Calculations on ε-Ag3Sn in Pmmn with DFT (PBE) yield a volume of 19.4 Å³/atom. When it is measured, the volume is 18.49 Å³/atom (diffraction). Calculations on the (110) face of Br1 Cl1 K2 in P4/mmm (9.8-Å-thick slab) with DFT (PBE) yield a computed band gap of 4.57 eV. Calculations on a F_{O} center in calcite CaCO3 (1-in-24 replacement) with AM05 yield a computed widest gap near the Fermi level of 4.428 eV and a computed gap between filled and empty levels of 0.513 eV. With DFT (PBE), we obtain for ScTaInC in P-6m2 a formation energy of -0.59 eV/atom. With DFT-LDA, we obtain for the (0001) face of Mo1 Sn2 in P6_222 (12.3-Å-thick slab) a surface energy of 1.32 J/m2. Calculations on a sheet of WMoVS6 in Cm (1 layer) with DFT-LDA yield a work function of 6.04 eV. With SevenNet-0 (machine-learned potential), we obtain for a V_{S} (q = 0) center (site 3 of 3) in Nb1 S3 Se1 W1 in P3m1 ((0001) biaxial strain ε = +2%, 24-atom cell, relative to the pure elements) (remark: doubtful: it includes the strain energy of another functional's geometry) a formation energy of 3.13 eV. With DFT (PBEsol), we obtain for the (110) face of beta-HgS (10.4-Å-thick slab) an ionization potential of 5.51 eV. Experimentally, HgS (phase not stated) has an ionisation energy of 5.9 eV (photoelectric threshold).